When BiGaO$_{3}$ (R3c) is calculated with HSE, the V/N is 12 Å3/atom. We ran r²SCAN on CaCeP$_{2}$ (I4$_{1}$/amd) and found that its V/N is 25 Å3/atom. When ditantalum boride (P4$_{2}$/mnm) is calculated with r²SCAN, the V/N is 15 Å3/atom. Experimentally, Ta2B (I4/mcm) has a volume of 13.56 Å³/atom (diffraction). When C15 HfCo$_{2}$ (Fd$\bar{3}$m) is calculated with r²SCAN, the V/N is 14 Å3/atom. Measurements on it find a volume of 13.68 Å³/atom (diffraction). We ran optB86b-vdW on hafnium sulfate (P$\bar{3}$m1) and found that its V/N is 13 Å3/atom. We ran r²SCAN on LaAg$_{6}$Zn$_{2}$In$_{4}$ (Ibam) and found that its V/N is 21 Å3/atom. When Co$_{2}$Pt$_{6}$BeSi$_{3}$ (F$\bar{4}$3m) is calculated with r²SCAN, the V/N is 14 Å3/atom. When Cs$_{5}$SnAs$_{2}$P (P2$_{1}$/c) is calculated with r2SCAN+rVV10, the V/N is 38 Å3/atom. When zinc-blende magnesium oxide is calculated with r²SCAN, the V/N is 12 Å3/atom. In the lab, MgO (Fm-3m) shows a volume of 9.34 Å³/atom (296 K, diffraction). When Lu$_{3}$B$_{5}$O$_{12}$ (Pmna) is calculated with r²SCAN, the V/N is 9 Å3/atom. We ran r2SCAN+rVV10 on PdIn (P6/mmm) and found that its V/N is 20 Å3/atom. We ran r2SCAN+rVV10 on Be$_{3}$TeS$_{2}$ (Cmc2$_{1}$) and found that its V/N is 17 Å3/atom.